Calculated properties

crystal, space group, system, theory, calculated band gap [eV], experimental value
trigonal Ba2H6Zn, "P-3m1, no. 164", "+2.4% biaxial strain in (0001), no Poisson relaxation", LDA, 1.05, -
rhombohedral InSbSe3, "R3c, no. 161", -, HSE06, 1.49, InSbSe3 (Pnma): band gap = 0.92 eV (optical measurement)